Calculated properties

PBEsol predicts that In2 N5 Sc2 Y1 (R$\bar{3}$m, rhombohedral) has a static permittivity of 45.5.

PBE gives Ag5 O6 Pb2 (P$\bar{3}$1m, trigonal) (-2.4% [0001] uniaxial strain) a density of states within about 0.4 eV of the Fermi level of 0.118 states/eV per atom, an energy relative to the unstrained cell of 3.419 meV/atom and a uniaxial stress, positive in tension of -2.764 GPa.

LDA predicts that In1 O3 Sc1 (R$\bar{3}$, rhombohedral) (ε$_{biax}$ = +1% in the (0001) plane) has a theoretical smallest direct gap of 2.912 eV.

PBE predicts that Gd1 O3 Sc1 (P3m1, trigonal) has a volume of 13.0 Å³ per atom. Measurements on Gd1 O3 Sc1 (Pnma) find a volume of 12.47 Å³/atom (diffraction).

PBEsol gives Bi2 Ca1 Mn1 (P4/nmm, tetragonal) (ε$_{biax}$ = -1% in the (110) plane) a strain normal to the (110) plane of 0.415 %.

PBEsol predicts that CsGaRe2O6 (P4/mmm) (-1% biaxial strain in the (001) plane) has a density of states within about 0.2 eV of the Fermi level of 0.568 states/eV per atom, a spin polarisation near the Fermi level of -24.69 % and a mean in-plane stress, positive in tension of -3.981 GPa.

PBEsol gives Se1 Ti1 (Pnma, orthorhombic) (+2.4% [100] uniaxial strain) a lattice constant a of 6.556 Å, a lattice constant b of 3.387 Å, a lattice constant c of 6.096 Å, a density of 6.225 g/cm³, a mean distance to the nearest neighbour of 2.525 Å and a shortest distance from Se to its first shell of neighbours of 2.525 Å. In the lab, Se1 Ti1 (Pnma) shows a = 6.462, b = 3.494, c = 6.222 Å (diffraction, on the paper's own axes).

HSE06 gives a two-dimensional structure of Br2 Sn1 an electron affinity of 3.95 eV.

PBE gives TaRu2 (Fd-3m) a density of states within about 0.2 eV of the Fermi level of 1.240 states/eV per atom.

PBE predicts that Fe2 Ga1 Sb1 (P2$_1$, monoclinic) (ε$_{biax}$ = -0.8% in the (001) plane) has a longest distance from Sb to its first shell of neighbours of 3.115 Å and a strain normal to the (001) plane of 0.699 %.

r2SCAN predicts that V2O2Se (I41md) has a net moment of 0.62 μB per atom.

LDA gives B1 In1 N2 (P3m1, trigonal) (remark: doubtful: the cell is unstable against strain in DFT) an elastic constant C11 of 76.33 GPa, an elastic constant C12 of 309.5 GPa, an elastic constant C13 of 118.2 GPa, an elastic constant C33 of 599.2 GPa and an elastic constant C44 of 54.99 GPa.

LDA predicts that L10 NiFe (P4/mmm, tetragonal) has a volume of 10.5 Å³ per atom. In experiments on it, the volume is 11.49 Å³/atom (diffraction).

PBEsol gives Ge1 Pt2 Si1 (Pmn2$_1$, orthorhombic) (ε$_{biax}$ = +1% in the (010) plane) a lattice constant a of 3.663 Å, a lattice constant b of 5.646 Å, a lattice constant c of 6.059 Å, a density of 13.01 g/cm³, a mean distance to the nearest neighbour of 2.455 Å and a shortest distance from Pt to its first shell of neighbours of 2.419 Å.

GFN1-xTB (tight binding) gives S1 Se1 W1 (P$\bar{6}$m2, hexagonal) a volume of 17.9 Å³ per atom.

r2SCAN predicts that ilmenite-type MnNiO$_3$ (remark: not the ground state) has a mean electron mass of 1.74 electron masses.

r²SCAN+rVV10 gives HfSnSe4 (P2/m) (at 4 GPa) a density of states within about 0.2 eV of the Fermi level of 0.140 states/eV per atom.

PW91 predicts that In1 Li2 Ni1 (F$\bar{4}$3m, cubic) (remark: without LO-TO splitting) has a top optical phonon of 418 cm⁻¹.

CHGNet 0.3.0 (machine-learned potential) predicts that Cd3 Hg2 Te7 Zn2 (R3m, rhombohedral) (ε$_{biax}$ = +2.25% in the (0001) plane) has a volume of 34.8 Å³ per atom.

optB88-vdW predicts that a sheet of MoO2 has an electron affinity of 6.13 eV.

PBE+D3(BJ) predicts that WMoS2Se2 (P-6m2) (-3% biaxial strain in the (0001) plane) has an energy relative to the unstrained cell of 29.46 meV/atom and a mean in-plane stress, positive in tension of -8.768 GPa.

SevenNet-l3i5 (machine-learned potential) gives ScCu2AlO4 (P-3m1) a shear modulus (Hill average) of 50.65 GPa, a Young's modulus (Hill average) of 136.4 GPa, an elastic constant C11 of 199.5 GPa, an elastic constant C12 of 83.97 GPa, an elastic constant C13 of 98.12 GPa and an elastic constant C33 of 465.8 GPa.

PBE+rVV10L predicts that Li2ZrMoO6 (R3) has a theoretical band gap of 2.67 eV.

PBE gives a two-dimensional structure of Bi1 Sb1 Se3 an electron affinity of 5.08 eV.

PBEsol gives Hf4 S5 Se2 Te1 (Cm, monoclinic) a density of 6.784 g/cm³, a mean distance to the nearest neighbour of 2.581 Å, a lattice constant a of 12.56 Å, a lattice constant b of 7.496 Å, a lattice constant c of 7.294 Å and a β of the conventional cell of 124.3 °.

LDA gives Br2 Cr2 I1 P1 (Pmm2, orthorhombic) (+4.5% shear deformation between [100] and [001]) a net moment of 1.00 μB per atom.

MACE-MPA-0 (machine-learned potential) predicts that Al1 Nb1 O6 Ti1 (P4$_2$nm, tetragonal) (+3% [110] uniaxial strain) has a volume of 10.9 Å³ per atom.

r²SCAN+rVV10+SOC predicts that F2 I2 K1 Y1 (R3m, rhombohedral) (remark: doubtful: the gap is so narrow that the bands may be inverted) has a hole mass (harmonic mean over directions) of 0.701 m_e.

MACE-MPA-0 (machine-learned potential) predicts that rock-salt KF (ε$_{biax}$ = +0.8% in the (001) plane) (remark: without LO-TO splitting) has a top optical phonon of 171 cm⁻¹. In the lab, unstrained KF (Fm-3m) shows a highest zone-centre phonon of 185.8 cm⁻¹.

MACE-MPA-0 (machine-learned potential) predicts that Ge2 Lu1 O6 Ta1 (Fm$\bar{3}$m, cubic) has an energy of formation of -2.11 eV per atom.

r2SCAN predicts that Al1 Th1 (Cmcm, orthorhombic) has an energy of formation of -0.37 eV per atom.

PBE gives B2 Co1 Ni3 (C2, monoclinic) (ε$_{biax}$ = -1.2% in the (100) plane) a density of states within about 0.4 eV of the Fermi level of 0.818 states/eV per atom, a spin polarisation near the Fermi level of -5.03 %, a largest spin moment on one atom of 0.159 μB, an energy relative to the unstrained cell of 3.140 meV/atom and a mean in-plane stress, positive in tension of -4.944 GPa.